According to hybrid DFT (HSE06), beta-TeO3 has a lattice constant a of 4.949 Å and a lattice constant c of 12.99 Å. Experiment gives it a = 4.901, c = 13.03 Å (powder X-ray diffraction).